Calculated properties

WC predicts that rhombohedral WMo (R-3m) has a density of states within about 0.2 eV of the Fermi level of 0.765 states/eV per atom and a mean Fermi velocity of 6.988 10⁵ m/s.
r2SCAN+D3(BJ) gives TaMoS2Se2 (P-6m2) (+2.4% biaxial strain in the (0001) plane) a lowest optical phonon at the zone centre (negative if imaginary) of 21.75 cm⁻¹.
r2SCAN+rVV10 predicts that α-PbO has a hole mass (harmonic mean over directions) of 2.168 m_e.
LAK predicts that GaC (P63/mmc) has a volume of 12.9 Å³ per atom.
DFT-PBE predicts that orthorhombic ZrTi3Si2Ge2 (Pmm2) (external pressure of 4 GPa) has a volume of 15.9 Å³ per atom.
DFT-PBE gives a nanosheet of NiTe (+3.6% in-plane biaxial strain) (remark: doubtful) an energy relative to the unstrained cell of 12.26 meV/atom.
DFT-PBEsol predicts that orthorhombic TiTaNb2Ru4 (Amm2) (external pressure of 2 GPa) has a volume of 15.0 Å³ per atom.
DFT-PBE gives trigonal PbAs2O6 (P-31m) (external pressure of 5 GPa) a volume of 12.7 Å³ per atom.
DFT-PBE gives B1 RbCl a volume of 38.2 Å³ per atom. In experiments on RbCl (Fm-3m), the volume is 35.60 Å³/atom (diffraction).
DFT-PBE predicts that triclinic TaNb3P4 (P1) (C2-type ordering) has a calculated band gap of 0.00 eV.
DFT-PBE predicts that orthorhombic SnSi3Ge4 (Amm2) ((001) biaxial strain, ε∥ = -3%, ε⊥ = 0) has a mean distance to the nearest neighbour of 2.404 Å, a shortest distance from Ge to its first shell of neighbours of 2.355 Å and a longest distance from Ge to its first shell of neighbours of 2.562 Å.
DFT (LDA) predicts that a nanosheet of CuC2N2S2 has a formation energy of 0.24 eV per atom.